Computed values

| compound | space group | functional | remark | result | measured |
|---|---|---|---|---|---|
| Co3F12Pd | P-1, no. 2 | r²SCAN+U | - | largest atomic moment 3.11 μB; magnetisation 0.18 T; lead of parallel spins over the best other order -69 meV per magnetic atom | - |
| AgNiO8S2 | P-1, no. 2 | r²SCAN+U | - | volume 12.1 Å³/atom | - |
| BaRuH8 | I-4m2 | r²SCAN, harmonic | - | lowest optical phonon at Γ (negative if imaginary) by r2SCAN 79 cm⁻¹; highest phonon at Γ without the LO shift by r2SCAN 2065 cm⁻¹; lowest phonon among the waves that double the cell (negative if imaginary) by r2SCAN -21 cm⁻¹; most imaginary phonon (negative, or 0 if there is none) by r2SCAN -21 cm⁻¹; top of the phonon spectrum by r2SCAN 2070 cm⁻¹ | - |
| I2N2NbY | P21/m, no. 11 | r²SCAN+D4 | - | calculated least direct gap 2.14 eV | - |
| Ce2Si7 | Cmmm, no. 65 | DFT-r2SCAN | - | magnetic moment 0.00 μB/atom | - |
| RbKCdBr4 | Cmcm | DFT-r2SCAN | - | magnetic moment 0.00 μB/atom | - |
| As4Mg | P21/c, no. 14 | r²SCAN+rVV10 | - | formation energy -0.30 eV/atom | As4Mg (P41212): formation enthalpy -126 kJ/mol (298 K) |
| AsCsO3 | C2221, no. 20 | DFT-r2SCAN | - | density 4.06 g/cm³; energy above competing phases 18 meV/atom; cohesive energy 4.07 eV/atom | - |
| Ag2LiTaTe4 | I222, no. 23 | r²SCAN+rVV10 | - | density 6.54 g/cm³; cohesive energy 3.65 eV/atom | - |
| Pd3Te4 | R-3m, no. 166 | vdW-DF-cx | - | density 8.58 g/cm³; states at Fermi level 0.40 per eV per atom | - |
| Ge6Ir7Sc4 | Im-3m, no. 229 | DFT-r2SCAN | - | density 12.05 g/cm³; energy above competing phases -109 meV/atom; cohesive energy 6.18 eV/atom; states at Fermi level 0.38 per eV per atom | - |
| HfO2 | Pca21, no. 29 | r²SCAN, Reuss's bound at 300 K | - | Reuss bulk modulus at 300 K by r2SCAN 212 GPa | HfO2 (PbCl2 type, Pnma): bulk modulus 340 GPa |
| ORb2 | P-6, no. 174 | DFT-r2SCAN | - | volume 23.9 Å³/atom | ORb2 (Fm-3m): volume 25.52 Å³/atom (diffraction) |
| INZr | P-3m1, no. 164 | r²SCAN+rVV10 | - | formation energy -1.64 eV/atom | - |
| AgFeMn2Se4 | P-42m, no. 111 | DFT-r2SCAN | - | density 4.95 g/cm³; cohesive energy 3.63 eV/atom | - |
| EuI2LaO2 | P4mm, no. 99 | DFT-r2SCAN | the magnetic order is undecided | magnetic moment 1.00 μB/atom | - |